DFT results

| formula | symmetry | case | expt. | method | remark | IP [eV] |
|---|---|---|---|---|---|---|
| demicheleite-(I) (bismuth sulfoiodide) | Pnma | (010) face, 4.2 Å thin film | BiSI (Pnma): ionisation energy = 6.1 eV (approximate; BiOI contamination observed on sample surface) | GGA-PBEsol | - | 6.44 |
| YTlBr4 | Cmmm | (010) surface, 10.5 Å film | - | GGA-PBEsol | - | 6.65 |
| rhombohedral scandium aluminate | R3c | (112̄0) face, 10.2 Å thin film | - | GGA-PBEsol | - | 6.68 |
| monoclinic ordered GeS₀.₅Se₀.₅ | P2₁/m | 2D form, thickness of 2 layers | GeS0.5Se0.5 (alloy, Pnma): ionisation energy = 5.6 eV (XPS) | HSE06@PBE | - | 5.02 |
| monoclinic ordered In₀.₇₅Ga₀.₂₅Sb | Cm | (010) face, 4.6 Å thin film | - | GGA-PBE | - | 4.82 |
| orthorhombic Mg₅ZnO₆ | Cmmm | (010) face, 12.7 Å thin film | - | GGA-PBEsol | - | 4.36 |
| rhombohedral CuYOS | R3m | (112̄0) face, 7.6 Å thin film | - | GGA-PBEsol | - | 4.12 |
| monoclinic ZrSn₃S₈ | P2/m | 2D form, thickness of 2 layers | - | PBE+D3(BJ) | - | 6.60 |
| trigonal Al₂NP | P3m1 | (112̄0) face, 3.5 Å thin film | - | rSCAN | - | 6.03 |
| ordered PtS₀.₂₅Se₁.₇₅ | - | 2D form | - | HSE | doubtful | 6.16 |
| ilmenite-type magnesium metastannate | - | (112̄0) face, 8.0 Å thin film | - | revPBE+D3(BJ) | - | 6.39 |
| rhombohedral bismuth triiodide | R3̄ | 2D form, thickness of 3 layers | BiI3 (R-3): ionisation energy = 6 eV (film, ultraviolet photoelectron spectroscopy) | PBE0@PBE | - | 7.20 |
| orthorhombic In₂GaP₃ | Imm2 | (100) face, 4.0 Å thin film | - | DFT-LDA | - | 5.57 |
| 2H-silicon carbide | - | (101̄0) face, H-terminated 16.1 Å slab | - | DFT-LDA | - | 4.89 |
| orthorhombic InAlAsSb | P222₁ | (110) face, 4.4 Å thin film | - | GGA-PBE | - | 5.15 |
| trigonal Cd₂HgS₂Te | P3m1 | (112̄0) face, 6.4 Å thin film | - | HSEsol | - | 6.16 |